| compound | symmetry | theory | remark | result | lab value |
|---|---|---|---|---|---|
| InAl4P5 | Imm2 | MACE-MPA-0 (machine-learned potential) | - | lowest zone-center optical phonon frequency (negative if imaginary) 79.13 cm^-1 | - |
| Ca2Pd3Au | R-3m | v2-sregTM | - | D(E) averaged from about 0.2 eV below to about 0.2 eV above EF 0.441 states/eV per atom | - |
| Zn4S3Se | P-4m2 | r²SCAN+D3(BJ) | without LO-TO splitting | highest phonon wavenumber at q = 0 (without LO–TO splitting) 335 cm^-1 | - |
| SrSi2 (strontium disilicide) | P-3m1 | DFT (PBEsol) | - | formation energy from the elements -0.42 eV atom⁻¹ | SrSi2 (I41/amd): formation enthalpy = -120.9 kJ/mol, or -0.4177 eV/atom (298 K, Knudsen effusion mass spectrometry and weight loss) |